{"formula": "GeSnO4", "sg": "Cmmm", "xc": "MACE-MPA-0 (machine-learned potential)", "bulk elastic modulus [GPa]": 190}
{"formula": "WZ InP", "xc": "GFN1-xTB (tight binding)", "bulk elastic modulus [GPa]": 68, "expt.": "InP (zincblende, F-43m): bulk modulus = 71.1 GPa (ultrasonic)"}
{"formula": "HfZrN2", "sg": "P4/mmm", "xc": "PET-OMat-S (machine-learned potential)", "bulk elastic modulus [GPa]": 247}
{"formula": "GaAl2N3", "sg": "I-4m2", "xc": "PET-OMAD-S (machine-learned potential)", "bulk elastic modulus [GPa]": 190}
{"formula": "B2 TiCo", "sg": "Pm-3m", "xc": "PET-OMat-S (machine-learned potential)", "bulk elastic modulus [GPa]": 147, "expt.": "bulk modulus = 154 GPa"}
{"formula": "BiAgPCl", "sg": "Pmn21, #31", "xc": "GGA-PBEsol", "bulk elastic modulus [GPa]": 43}
{"formula": "CuAu-ordered Ga2PAs", "xc": "GGA-PBE", "bulk elastic modulus [GPa]": 69}
{"formula": "wurtzite CdTe", "xc": "PBEsol+D3", "bulk elastic modulus [GPa]": 46, "expt.": "CdTe (zincblende, F-43m): bulk modulus = 42 GPa (powder, high-pressure XRD)"}
{"formula": "GaAl3Se6", "sg": "R3, #146", "xc": "MACE-MPA-0+D3(BJ) (machine-learned potential)", "bulk elastic modulus [GPa]": 77}
{"formula": "B1 InN", "xc": "RPBE", "bulk elastic modulus [GPa]": 147, "expt.": "bulk modulus = 170 GPa (rocksalt)"}
{"formula": "BP", "sg": "P63/mmc, #194", "xc": "rVV10", "bulk elastic modulus [GPa]": 69, "expt.": "BP (zinc blende, F-43m): bulk modulus = 173 GPa (elastic measurements)"}
{"formula": "GaAl2P3", "sg": "P3m1", "xc": "SevenNet-0 (machine-learned potential)", "bulk elastic modulus [GPa]": 80}